| Crystal | Space group | Case | Method | Remark | Result | experimental value |
|---|---|---|---|---|---|---|
| fcc Fe | Fm-3m | -0.5% uniaxial strain along [110] | r²SCAN | - | ρ_calc 7.546 g cm⁻³; average nearest-neighbour interatomic distance 2.448 Å; longest Fe bond length in the first coordination shell 2.640 Å; mean lateral strain ε_lat 1.086 % | unstrained Fe (γ, fcc, Fm-3m): density = 7.65 g/cm³ (high-temperature phase) |
| VNbB6 | Cm | constrained to the MnVB6 lattice | LDA | - | electronic DOS in a window of about ±0.2 eV centered on the Fermi energy 0.148 states/eV per atom | - |
| ReUB3 | P6_3/mmc | [11-20] axis strained by +2.4%, remaining dimensions unchanged | HSE | - | E_strained − E_unstrained 11.70 meV per atom; uniaxial stress (+ tensile, − compressive) 13.41 GPa | - |
| cubic perovskite PbCsCl3 | - | (001)-plane biaxial strain: -1% | GGA-PBEsol | - | CBM effective mass 0.24 m_0 | - |
| NiPtSi | P4/nmm | - | GGA-PBEsol | - | formation enthalpy -0.71 eV atom⁻¹ | - |
| PbTeS4 | P2/m | - | rev-vdW-DF2 | - | calculated band gap 0.00 eV | - |
| BaSn2Te3 | P-3m1 | P-3m1 order with 33% unlike pairs | PET-OMAD-S (machine-learned potential) | - | mean atomic volume 34.9 Å3/atom | - |
| PdNiPt10 | C2/m | - | EAM (force field) | - | mean atomic volume 15.0 Å3/atom | - |
| PtAuBi2 | P-3m1 | - | rMS-RPBEl | - | mean atomic volume 24.2 Å3/atom | - |
| Lu4NO3 | Pm-3m | - | GAM | - | K_0 124 GPa | - |
| CuAg2FrTe2 | C2/m | - | GGA-PBEsol | - | isotropic aggregate V_S 1.079 km/s; Debye temperature Θ_D from the average sound velocity 107.8 K | - |
| MnCaF6 | R-3 | - | HSE | doubtful: it relaxed to a cell whose proportions differ from the given one's by over 8% | maximum site-projected spin moment 2.866 μ_B | - |
| orthorhombic V2O5 | Pmmn | - | vdW-DF-C09 | - | mean atomic volume 12.1 Å3/atom | volume = 12.91 Å³/atom (diffraction) |
| BaIrPbO6 | P312 | - | SevenNet-l3i5 (machine-learned potential) | - | formation enthalpy -1.28 eV atom⁻¹ | - |
| Ni2Pt2Fe3Mn3 | P4mm | pressurized to 1.5 GPa | GGA-PBEsol | - | ΔV/V_0 -0.794 % | - |
| GaInCu2S4 | I-42m | - | mBJ | - | CBM effective mass 0.23 m_0 | - |